formula	symmetry	system	functional	remark	result	expt.
InSb3N2As2	P3m1, trigonal	-	r2SCAN+SOC	-	E_f 0.39 eV atom⁻¹	-
KNi2Se2	I4/mmm	at 12 GPa	LDA	-	D(E) averaged from about 0.2 eV below to about 0.2 eV above EF 0.912 states/eV per atom	-
IrIn6	P4/mmm	at 4 GPa	WC+SOC	-	theoretical VBM–CBM gap 0.00 eV	-
PbB2GeO6	R-3	-	RPA@r2SCAN	-	E_f -2.15 eV atom⁻¹	-
AgHg2AlTe4	I-42m	-	PBEsol	doubtful: the gap is so narrow that the bands may be crossed or inverted	theoretical direct gap Eg,dir 0.134 eV	-
LiCd2InTe2Se2	Fmm2, orthorhombic	-	r2SCAN	-	hole effective mass (harmonic mean over directions) 0.354 mₑ; maximum zone-centre phonon frequency ω_max of the modelled cell 309.0 cm-1; ΔE_mix vs. I-42m LiCd2InTe4 and I-42m LiCd2InSe4 12.39 meV per atom	-
TaMo2	Fd-3m, cubic	-	PBEsol	-	min. optical phonon freq. at Γ (imag. as negative) 109.0 cm-1	-
wurtzite MgTe	-	-	HSE06	without LO-TO splitting	highest phonon wavenumber at q = 0 (without LO–TO splitting) 264 cm-1	-
KRb2CuO2	I4/mmm, tetragonal	-	SOGGA	-	me* 1.34 mₑ	-
Sr4SnS5	I4/mmm, tetragonal	-	PBEsol	-	cell volume per atom 26.1 Å^3/atom	-
LaCuAuGe2	I-4m2	-	WC	-	E_f -0.62 eV atom⁻¹	-
Ti2Nb2Ru	R-3m, rhombohedral	-	MACE-MPA-0 (machine-learned potential)	-	cell volume per atom 16.6 Å^3/atom	-
Li4SrAs2	R-3m	-	HSE06	-	theoretical VBM–CBM gap 1.48 eV	-
ZrSn2S4Se2	Cm	-	rev-vdW-DF2	-	cell volume per atom 24.6 Å^3/atom	-
TiAu4	I4/m, tetragonal	+2.4% biaxial strain parallel to (110)	PET-OMAD-S (machine-learned potential)	-	cell volume per atom 16.8 Å^3/atom	-
SrAgLaIn	P4mm	-	HSE06	-	D(E) averaged from about 0.2 eV below to about 0.2 eV above EF 0.563 states/eV per atom	-
CdSb2PbO6	R3	-	WC	-	me* 0.93 mₑ	-
tetragonal YNbO4	I41/a	+2.4% biaxial strain in the (001) plane	PET-OMAD-S (machine-learned potential)	-	cell volume per atom 12.5 Å^3/atom	unstrained YNbO4 (C2/c): volume = 12.36 Å³/atom (diffraction)
Zr4Ru	I4/m, tetragonal	-	PET-MAD-S 1.6 (machine-learned potential)	-	B0 92 GPa	-
RhCu5	Cmmm, orthorhombic	sheared by +1.8% between the [100] and [001] axes	r2SCAN	without LO-TO splitting	highest phonon wavenumber at q = 0 (without LO–TO splitting) 258 cm-1	-
CsH2N	Cm, monoclinic	+1% biaxial strain parallel to (100)	PET-MAD-S 1.6 (machine-learned potential)	doubtful: it relaxed to a cell whose proportions differ from the given one's by over 8%; without LO-TO splitting	highest phonon wavenumber at q = 0 (without LO–TO splitting) 3442 cm-1	-
Cd2GeSiAs4	I-42m	-	LDA	-	E_f 0.00 eV atom⁻¹	-
ScTiP2	P4/mmm, tetragonal	-	HSE06	-	elastic constant C13 40.39 GPa; elastic constant C33 305.3 GPa; elastic constant C44 62.76 GPa; νH 0.230; polycrystalline longitudinal sound velocity 7.812 km s⁻¹; polycrystalline shear wave velocity 4.627 km s⁻¹	-
NaMnCl3	R-3, rhombohedral	-1.5% biaxial strain parallel to (11-20)	HSE06	-	highest spin magnetic moment among all atomic sites 4.620 μB; E(ε) − E(0) 1.526 meV per atom; half-trace of the in-plane stress tensor (compression negative) -0.700 GPa	-
Ca3CoO6	C2/m, monoclinic	-	PBEsol	-	E_f -2.03 eV atom⁻¹	-
Sc2InGaO6	P-3m1, trigonal	-	SG4	-	B0 166 GPa	-
GaAlP2	P-4m2, tetragonal	-0.5% biaxial strain parallel to (001)	r2SCAN	-	ε⊥ (normal to the (001) plane) 0.464 %	-
Mg7ZnO8	Cmmm, orthorhombic	-	r2SCAN	-	E_f -2.86 eV atom⁻¹	-
TaCrSiC3	P3m1	-	r2SCAN	-	magnetization M 0.40 μB per atom	-
MnCuGa	P63/mmc, hexagonal	+2.4% biaxial strain parallel to (11-20)	AM05	-	magnetization M 1.08 μB per atom	-
Mg5Zn	R32	-	r2SCAN	-	D(E) averaged from about 0.2 eV below to about 0.2 eV above EF 0.300 states/eV per atom; unscreened plasma energy averaged over polarisation directions 6.480 eV; intraband plasma energy for polarisation parallel to the basal plane 6.157 eV; Drude ħω_p (c-axis component) 7.082 eV; ρ0λ averaged over transport directions 12.63 10⁻¹⁶ Ω m²; basal-plane ρλ 13.72 10⁻¹⁶ Ω m²	-
LiZrIrSn	F-43m, cubic	-	r2SCAN	-	cell volume per atom 16.8 Å^3/atom	-